SevenNet-l3i5 (machine-learned potential) gives β-silicon carbide (+3% [110] uniaxial strain) (remark: without LO-TO splitting) a top zone-centre optical mode of 692 cm⁻¹. When unstrained SiC (3C (zinc blende), F-43m) is measured, the highest zone-centre phonon is 797.5 cm⁻¹ (292 K, FTIR reflectance). r2SCAN meta-GGA gives CuPt-ordered In$_{0.5}$Ga$_{0.5}$Sb (under 1 GPa) (remark: without LO-TO splitting) a top zone-centre optical mode of 213 cm⁻¹. DFT (PBEsol) predicts that tetragonal hafnium oxide (under biaxial strain of +2% in the (001) plane) (remark: without LO-TO splitting) has a top zone-centre optical mode of 651 cm⁻¹. In the lab, unstrained HfO2 (P21/c) shows a highest zone-centre phonon of 773 cm⁻¹ (Raman scattering). PET-OMat-S (machine-learned potential) predicts that ordered W$_{0.5}$Mo$_{0.5}$O$_3$ (P4/n, no. 85) (remark: without LO-TO splitting) has a top zone-centre optical mode of 983 cm⁻¹.